According to r²SCAN, ThFe2GeC (P4mm) has a bulk modulus B of 109 GPa. According to r²SCAN, Fe2Rh3Si (P4/mmm) has a bulk modulus B of 218 GPa. At the r²SCAN level, HgIn2GeAs4 (I-42m) shows a bulk modulus B of 59 GPa. According to r²SCAN, Nb3V2O8 (P-1) has a bulk modulus B of 189 GPa. At the r²SCAN level, MgAl2O4 (I-42m) shows a bulk modulus B of 113 GPa. When MgAl2O4 (cubic spinel, Fd-3m) is measured, the bulk modulus is 200 GPa (Brillouin spectroscopy). According to r²SCAN, BaTe3 (P-421m) has a bulk modulus B of 26 GPa. According to r²SCAN, Sc3HfH8 (R-3m) has a bulk modulus B of 114 GPa. At the r²SCAN level, Ca3Co5Al2Si5 (I4mm) shows a bulk modulus B of 114 GPa. At the r²SCAN level, Ti5Os7Sb3 (R3m) shows a bulk modulus B of 229 GPa. At the r²SCAN level, wurtzite InN shows a bulk modulus B of 140 GPa. As measured, it has a bulk modulus of 125 GPa (wurtzite, X-ray diffraction). At the r2SCAN+U level, NaNiMn12Fe3W6O36 (P1) shows a bulk modulus B of 126 GPa. According to r2SCAN+U+rVV10, Bi2Cu3O6 (R-3m) has a bulk modulus B of 102 GPa. At the r²SCAN level, CaAl2F8 (P21/m) shows a bulk modulus B of 64 GPa. At the r²SCAN level, BeScON (Pca21) shows a bulk modulus B of 197 GPa. According to r2SCAN+U, Na3Cu3O4 (C2/m) has a bulk modulus B of 73 GPa. At the r²SCAN level, C14 TiMn2 shows a bulk modulus B of 87 GPa.